formula, symmetry, case, functional, volume [Å³/atom], experiment
orthorhombic PbCl2, -, uniaxial strain ε = +0.8% along [100], DFT (PBEsol), 25.7, unstrained PbCl2 (Pnma): volume 25.91 Å³/atom (diffraction)
PbZrO3, Pnma, -, SevenNet-0 (machine-learned potential), 14.6, "PbZrO3 (Pbam): volume 14.25 Å³/atom (300 K, diffraction)"